{"compound": "Zn9Pt2La", "space_group": "I4_1/amd, #141", "method": "r2SCAN", "atomic volume [Å3/atom]": 16.1}
{"compound": "Zn4Ag7Mg", "space_group": "Cmmm, #65", "method": "r2SCAN", "atomic volume [Å3/atom]": 16.2}
{"compound": "Ta2Zr2C3", "space_group": "C2/m, #12", "method": "r2SCAN", "atomic volume [Å3/atom]": 13.7}
{"compound": "KAg3Te2", "space_group": "C2/m", "method": "r²SCAN+rVV10", "atomic volume [Å3/atom]": 27.1, "experiment": "volume = 27.66 Å³/atom (diffraction)"}
{"compound": "ordered Hg0.2Cd0.8Te", "space_group": "R3m, #160", "method": "r²SCAN+rVV10", "atomic volume [Å3/atom]": 34.6}
{"compound": "Ir4W", "space_group": "R-3m, #166", "method": "r2SCAN", "atomic volume [Å3/atom]": 14.5}
{"compound": "ErCs3Te3", "space_group": "C2/m, #12", "method": "r2SCAN", "atomic volume [Å3/atom]": 53.6}
{"compound": "NaAg7Cd16Ga8S32", "space_group": "Cm", "method": "r²SCANh", "atomic volume [Å3/atom]": 23.5}
{"compound": "CaZrSb", "space_group": "P4/nmm", "method": "r2SCAN", "atomic volume [Å3/atom]": 26.8}
{"compound": "InLa2Si2", "space_group": "Pbam, #55", "method": "r2SCAN", "atomic volume [Å3/atom]": 25.6}
{"compound": "Sr2Zn3(PO4)2(TeO3)2", "space_group": "P21/c", "method": "r²SCAN+rVV10", "atomic volume [Å3/atom]": 13.4}
{"compound": "Rh2FeSe4", "space_group": "C2/m, #12", "method": "r²SCAN+rVV10", "atomic volume [Å3/atom]": 18.7}